formula  symmetry  case  method  volume [Å³ per atom]  lab value
orthorhombic K$_3$RbBr$_4$  Cmmm, orthorhombic  -  r²SCAN  37.5  -
hexagonal Li$_3$AgTe  P6$_3$/m, hexagonal  -  r²SCAN  22.5  -
monoclinic AgCuGa$_2$Se$_2$Te$_2$  C2, monoclinic  -  PBEsol  25.5  -
tetragonal Cs$_2$BiOF$_5$  I4mm, tetragonal  -  r²SCAN  22.6  -
rhombohedral YOH  R$\bar{3}$m, rhombohedral  -  r2SCAN+D3(BJ)  12.5  -
tetragonal Y$_6$Hg$_2$AlIn$_3$  I4mm, tetragonal  -  HSE06  25.7  -
L21 TiCo$_2$Al  -  -  EAM (force field)  13.8  -
orthorhombic ScIn$_3$Bi$_2$O$_4$  Amm2, orthorhombic  -  SevenNet-0 (machine-learned potential)  19.7  -
orthorhombic BaZrS$_3$  Cmmm, orthorhombic  -  MACE-MPA-0 (machine-learned potential)  25.9  -
tetragonal Ca$_3$AgGa$_2$  P4/mmm, tetragonal  -  HSEsol  24.2  -
monoclinic CaBiBO$_4$  C2/m, monoclinic  -  PBEsol+D3  12.2  -
orthorhombic SrSn$_2$  Pnma, orthorhombic  -  HSE03  33.3  -
trigonal LaAgCdAs$_2$  P3m1, trigonal  -  PET-OMat-S (machine-learned potential)  24.7  -
tetragonal CaZn$_2$SSe$_2$  I$\bar{4}$m2, tetragonal  -  HSE06  25.5  -
cubic Mg$_4$Se$_3$O  P$\bar{4}$3m, cubic  -  r2SCAN0  21.3  -
trigonal Ga$_2$AsSb  P3m1, trigonal  +2.4% strain applied along the [11$\bar{2}$0] axis  HSE06  26.2  -
cubic In$_3$AlAs$_4$  P$\bar{4}$3m, cubic  -  PBEsol  26.7  -
monoclinic Hg$_3$Zn$_3$Se$_2$S$_2$Te$_2$  Cm, monoclinic  -  r2SCAN+D3(BJ)  26.3  -
rhombohedral Ga$_3$ScO$_6$  R$\bar{3}$, rhombohedral  -  r2SCAN+D3(BJ)-ATM  10.4  -
ZnMoO4  P21/c  -  PBEsol  26.1  ZnMoO4 (P-1): volume = 14.27 Å³/atom (diffraction)
monoclinic Sc$_4$Ga$_3$Si$_5$  Cm, monoclinic  -  PET-OMat-S (machine-learned potential)  17.4  -
rhombohedral Cd$_4$SnSe$_3$Te$_2$  R3m, rhombohedral  -  PET-OMAD-S (machine-learned potential)  24.9  -
Mg3HgTe4  P-43m  at 2 GPa  PBEsol  32.1  -
orthorhombic Ca$_2$CuO$_3$  Immm, orthorhombic  -  r²SCAN  12.4  volume = 12.56 Å³/atom (diffraction)